PBEsol run on Mg3Ni5O8 (R-3m), substitutional chromium on the nickel site (Cr_Ni) (site 1 of 3), 1 in 10 (remark: not the ground state; doubtful: the cells may be in different spin or electronic states, so their differences needn't come from the stated change) finished: density of states within about 0.4 eV of the Fermi energy = 0.262 states/eV per atom, spin polarization near the Fermi level = -81.57 %, cell spin magnetic moment = 20 μ_B
PBEsol run on LaPd (Pnma) finished: density of states within about 0.4 eV of the Fermi energy = 0.750 states/eV per atom
r2SCAN run on Pd3Cu3In2 (Pmmm), Cd substituting for Pd (site 2 of 3), 1 in 12 finished: density of states within about 0.4 eV of the Fermi energy = 0.343 states/eV per atom
r2SCAN run on SrCuTeO6 (P312), neutral oxygen vacancy (V_O), 27-atom cell finished: density of states within about 0.4 eV of the Fermi energy = 0.156 states/eV per atom, spin polarization near the Fermi level = 50.63 %, cell spin magnetic moment = 3 μ_B, maximum local spin moment = 1.012 μ_B
r2SCAN+SOC run on TiPtSi (P63mc), substitutional zinc on the platinum site (Zn_Pt), 1 in 12 finished: density of states within about 0.4 eV of the Fermi energy = 0.410 states/eV per atom
rev-vdW-DF2 run on RuAl5 (I4/mcm), substitutional platinum on the ruthenium site (Pt_Ru), 1 in 8 finished: density of states within about 0.4 eV of the Fermi energy = 0.422 states/eV per atom
HISS run on ScPdNi4 (F-43m) finished: density of states within about 0.4 eV of the Fermi energy = 0.602 states/eV per atom
rVV10 run on VSn3S6Se2 (P2/m), In substituting for Sn (site 2 of 3), 1 in 6 finished: density of states within about 0.4 eV of the Fermi energy = 0.417 states/eV per atom, spin polarization near the Fermi level = 37.73 %, cell spin magnetic moment = 0.954 μ_B, maximum local spin moment = 0.689 μ_B
r2SCAN-L run on ZrNbW2N4 (P-6m2), neutral tungsten antisite on the niobium site (W_Nb), 32-atom cell finished: density of states within about 0.4 eV of the Fermi energy = 0.323 states/eV per atom
rMS-RPBEl run on AsP (R-3m), substitutional sulfur on the phosphorus site (S_P), 1 in 26 finished: density of states within about 0.4 eV of the Fermi energy = 0.176 states/eV per atom
HISS run on Sc3Cu7Zn2 (C2/m), neutral copper vacancy (V_Cu) (7-fold site), 36-atom cell finished: density of states within about 0.4 eV of the Fermi energy = 0.473 states/eV per atom
r2SCAN run on Ni3AuSb8 (R-3), neutral antimony antisite on the gold site (Sb_Au), 48-atom cell finished: density of states within about 0.4 eV of the Fermi energy = 0.386 states/eV per atom
r2SCAN+rVV10 run on Ba3Fe2O5Te (P4/mmm), neutral Ba interstitial, 33-atom cell (remark: not the ground state) finished: density of states within about 0.4 eV of the Fermi energy = 0.178 states/eV per atom, spin polarization near the Fermi level = -42.23 %, cell spin magnetic moment = 27.75 μ_B, maximum local spin moment = 3.850 μ_B
GAM run on Sc6GaAl (Amm2) finished: density of states within about 0.4 eV of the Fermi energy = 1.307 states/eV per atom
r2SCAN run on TaNbMo6 (P4/mmm), W substituting for Nb, 1 in 4 finished: density of states within about 0.4 eV of the Fermi energy = 0.467 states/eV per atom
PBEsol run on Ag3Zn4Al4 (P-1) finished: density of states within about 0.4 eV of the Fermi energy = 0.302 states/eV per atom
OFR2 run on Ca3ZnAl3Ge2 (P-62m), neutral calcium vacancy (V_Ca), 27-atom cell finished: density of states within about 0.4 eV of the Fermi energy = 0.261 states/eV per atom
r2SCAN run on SrCa3AgPd3 (Pmm2) finished: density of states within about 0.4 eV of the Fermi energy = 0.341 states/eV per atom
r2SCAN+D3(BJ)-ATM run on Ti2Pt9Zn (P4/mmm), neutral Ti vacancy, 24-atom cell finished: density of states within about 0.4 eV of the Fermi energy = 0.675 states/eV per atom
BEEF-vdW run on IrO2 (Pa-3), Cd substituting for Ir, 1 in 16 (remark: doubtful: the average over energy may be far from the value at the Fermi level itself, and can even change the other way) finished: density of states within about 0.4 eV of the Fermi energy = 0.620 states/eV per atom
r2SCAN run on HfMnInS3 (Cmcm), neutral manganese vacancy (V_Mn), 36-atom cell (remark: not the ground state) finished: density of states within about 0.4 eV of the Fermi energy = 0.207 states/eV per atom, spin polarization near the Fermi level = -88.53 %, cell spin magnetic moment = 21 μ_B, maximum local spin moment = 3.972 μ_B
PBEsol run on Ti6VRh5 (C2/m) finished: density of states within about 0.4 eV of the Fermi energy = 0.911 states/eV per atom
HSE06 run on USbTe (P4/nmm) finished: density of states within about 0.4 eV of the Fermi energy = 0.454 states/eV per atom, spin polarization near the Fermi level = 61.07 %, maximum local spin moment = 2.613 μ_B [experiment: ordered moment 1.93 μB (tetragonal P4/nmm, single crystal, for U, magnetization)]
LDA run on GeSi6C (Amm2), substitutional antimony on the germanium site (Sb_Ge), 1 in 4 finished: density of states within about 0.4 eV of the Fermi energy = 0.132 states/eV per atom
LDA run on Sn3Ge2 (Cm), substitutional silicon on the germanium site (Si_Ge) (next to 4 Ge and 4 Sn), 8.33% Si finished: density of states within about 0.4 eV of the Fermi energy = 0.416 states/eV per atom
PBEsol run on W2As3 (C2/m), Ni substituting for W (6-fold site), 1 in 12 finished: density of states within about 0.4 eV of the Fermi energy = 0.413 states/eV per atom
AM05 run on RhCuSe4 (P2/m), substitutional zinc on the copper site (Zn_Cu), 1 in 4 finished: density of states within about 0.4 eV of the Fermi energy = 0.326 states/eV per atom
SOGGA11 run on Au7AgIn2Sb2 (I4/mmm), substitutional bismuth on the antimony site (Bi_Sb), 1 in 4 finished: density of states within about 0.4 eV of the Fermi energy = 0.392 states/eV per atom
r2SCAN run on Y2FePt3Ge4 (P-4m2), substitutional iridium on the platinum site (Ir_Pt) (4-fold site), 1 in 12 finished: density of states within about 0.4 eV of the Fermi energy = 0.441 states/eV per atom
r2SCAN run on BaHf4S8 (R-3m) finished: density of states within about 0.4 eV of the Fermi energy = 0.333 states/eV per atom
r2SCAN run on MgRh2Ni (I-4m2), neutral nitrogen interstitial (N_i), 32-atom cell (remark: doubtful: the average over energy may be far from the value at the Fermi level itself, and can even change the other way) finished: density of states within about 0.4 eV of the Fermi energy = 1.009 states/eV per atom
LDA run on Zr6AuSn2 (P31m), neutral Zr vacancy (13-fold site), 27-atom cell finished: density of states within about 0.4 eV of the Fermi energy = 1.121 states/eV per atom